Crystal  Space group  Functional  Highest energy above the Pourbaix hull per Co atom at pH 0 for potentials from 1.23 to 1.8 V [eV]
BaCo2(PO4)2  R-3  derived from a Pourbaix diagram (r2SCAN+U, with tabulated energies of ions and oxides)  1.25